| Crystal | Symmetry | System | observed | Theory | Remark | Result |
|---|---|---|---|---|---|---|
| InGaN2 | P3m1 | +1.2% uniaxial strain along [0001] | - | GFN1-xTB (tight binding) | - | lowest optical phonon at the zone centre (negative if imaginary) 79.64 cm⁻¹ |
| Ca2BiTaO6 | Pmm2, no. 25 | - | - | rev-vdW-DF2 | - | volume 16.5 Å³/atom |
| Bi2Sb2S3Se3 | R3m | +1.5% uniaxial strain along [1-100], other dimensions held | - | revPBE+D3 | doubtful | hole mass (harmonic mean over directions) 0.271 m_e |
| In2Al2Sb3As | R3m, no. 160 | - | - | DFT-PBE | - | volume 31.5 Å³/atom |
| sulvanite copper niobium sulfide | - | - | - | DFT-PBEsol | - | mean electron effective mass 1.20 m_e |
| HgZnSe2 | P63mc, no. 186 | P3m1 order with 50% unlike pairs | - | PET-MAD-S 1.6 (machine-learned potential) | - | energy relative to the P3m1 order with 25% unlike pairs 0.519 meV/atom |
| SrCoOSe | Cmcm, no. 63 | - | - | DFT-PBEsol | - | volume 17.5 Å³/atom |
| Pb2TeS | R-3m, no. 166 | +1.5% biaxial strain in the (0001) plane | - | DFT-r2SCAN | - | energy relative to the unstrained cell 2.987 meV/atom; mean in-plane stress, positive in tension 1.053 GPa |
| Cd2AsCl | R3m, no. 160 | - | - | DFT-PBEsol | - | lowest optical phonon at the zone centre (negative if imaginary) 28.11 cm⁻¹ |
| Rb2NaCr3F12 | R-3m, no. 166 | - | - | DFT-r2SCAN | - | net magnetic moment 0.50 μB/atom |
| Ag2ZnGeS4 | I-4 | +0.75% biaxial strain in the (001) plane | - | DFT (LDA) | - | energy relative to the unstrained cell 0.427 meV/atom; mean in-plane stress, positive in tension 0.523 GPa |
| BaZn2 | Imma | -2% biaxial strain in the (001) plane | - | PET-MAD-S 1.6 (machine-learned potential) | - | volume 27.5 Å³/atom |
| niobium dioxide | I41/amd, no. 141 | -1.5% biaxial strain in the (110) plane | - | DFT-PBEsol | - | density of states within about 0.2 eV of the Fermi level 0.238 states/eV per atom; energy relative to the unstrained cell 4.910 meV/atom; mean in-plane stress, positive in tension -4.220 GPa |
| cubic lanthanum aluminate | Pm-3m, no. 221 | - | - | DFT-PBE | - | Poisson's ratio (Hill average) 0.226; longitudinal speed of sound in a polycrystal 7.545 km/s; transverse speed of sound in a polycrystal 4.489 km/s; elastic Debye temperature 664.0 K |
| BiSbN2Cl2 | Cmmm, no. 65 | at 4.5 GPa | - | DFT-PBE | - | longest distance from N to its first shell of neighbours 2.260 Å; change in volume -5.496 % |
| Si2SbAsTe5 | P3m1, no. 156 | P3m1 order with 30% unlike pairs | - | MACE-MPA-0 (machine-learned potential) | doubtful: it includes the strain energy of another functional's geometry | formation energy 0.03 eV/atom |
| CoNiSi2 | P21, no. 4 | +1% uniaxial strain along [001] | - | PET-MAD-S 1.6 (machine-learned potential) | - | volume 10.8 Å³/atom |
| Nb4CN3 | Cmmm, no. 65 | +1.12% shear strain between [001] and [010] | - | DFT-r2SCAN | - | density of states within about 0.2 eV of the Fermi level 0.371 states/eV per atom; energy relative to the unstrained cell 0.535 meV/atom; shear stress 1.456 GPa |
| Au3Ag2Cu2In2 | P3m1, no. 156 | - | - | MACE-MPA-0 (machine-learned potential) | - | volume 17.5 Å³/atom |
| Nb5P6 | P63/mcm, no. 193 | -0.75% biaxial strain in the (0001) plane | - | PET-MAD-S 1.6 (machine-learned potential) | - | volume 16.6 Å³/atom |
| Ga5InN6 | P2/m, no. 10 | - | - | DFT-PBEsol | - | volume 10.0 Å³/atom |
| GeSc2Te4 | I-4m2, no. 119 | - | - | DFT-PBEsol | - | volume 28.0 Å³/atom |
| Nb5C2N3 | R-3m | +3% biaxial strain in the (10-10) plane | - | DFT-PBE | - | density of states within about 0.2 eV of the Fermi level 0.412 states/eV per atom; energy relative to the unstrained cell 31.31 meV/atom; mean in-plane stress, positive in tension 14.62 GPa |
| SbFeO3 | R3c, no. 161 | - | - | HSEsol | - | calculated smallest direct gap 3.455 eV; largest spin moment on one atom 3.908 μB |
| titanium dioxide | P3221, no. 154 | - | TiO2 (rutile, P42/mnm): shear modulus = 112.4 GPa (298 K, isotropic average), Young's modulus = 283 GPa (ceramic) | DFT-PBE | - | shear modulus (Hill average) 14.35 GPa; Young's modulus (Hill average) 40.39 GPa; elastic constant C11 95.21 GPa; elastic constant C12 55.72 GPa; elastic constant C13 64.56 GPa |
| Al3BiAsSb | P3m1, no. 156 | - | - | DFT-PBEsol | - | bulk modulus 54 GPa |
| SnSiO4 | Cmmm, no. 65 | +6.75% shear strain between [001] and [010] | - | HSE06@PBE | - | calculated band gap 4.13 eV |
| WMoS4 | P-6m2, no. 187 | - | WMoS4 (alloy, P63/mmc): smallest direct gap = 1.85 eV (photoluminescence) | r2SCAN+rVV10 | - | calculated smallest direct gap 1.573 eV |
| SnNCl | P3m1, no. 156 | -3% uniaxial strain along [1-100], other dimensions held | - | PBE+D3(BJ) | - | energy relative to the unstrained cell 9.759 meV/atom; uniaxial stress, positive in tension -5.689 GPa |
| HfMoCN | P3m1 | - | - | revPBE | - | density of states within about 0.2 eV of the Fermi level 0.358 states/eV per atom; mean Fermi velocity 3.558 10⁵ m/s |
| Mg2Tl3As3 | P4mm, no. 99 | - | - | MACE-MPA-0 (machine-learned potential) | doubtful: it relaxed to a cell whose proportions differ from the given one's by over 8% | formation energy 0.00 eV/atom |
| InGaPAs | P3m1, no. 156 | - | - | DFT-HSE06 | - | calculated smallest direct gap 0.420 eV |